According to EAM (force field), AuFe6Pt (P4/mmm) (uniaxial [110] strain of -0.75%) has a volume per atom of 12.4 A^3/atom.

At the rev-vdW-DF2 level, ordered Cd0.5Mg0.5O (P4/nmm) shows a volume per atom of 13.5 A^3/atom.

At the DFT-LDA level, GeRu (Pm-3m) shows a volume per atom of 13.2 A^3/atom.

According to SevenNet-0 (machine-learned potential), TiCrCo2Sb2 (R3m) (+1.5% uniaxial strain along [11-20]) has a volume per atom of 17.1 A^3/atom.

According to DFT (PBEsol), C4TaZr3 (Pm-3m) has a volume per atom of 12.2 A^3/atom.

According to vdW-DF-cx, Cu2LiLu (Fm-3m) has a volume per atom of 16.2 A^3/atom.

In experiments on unstrained S2W (P63/mmc), the volume is 17.68 Å³/atom (diffraction). At the GFN1-xTB (tight binding) level, S2W (P63/mmc) (uniaxial [11-20] strain of -2.4%) shows a volume per atom of 16.8 A^3/atom.

According to DFT-LDA, ordered W0.5Mo0.5Te2 (Pm) has a volume per atom of 24.7 A^3/atom.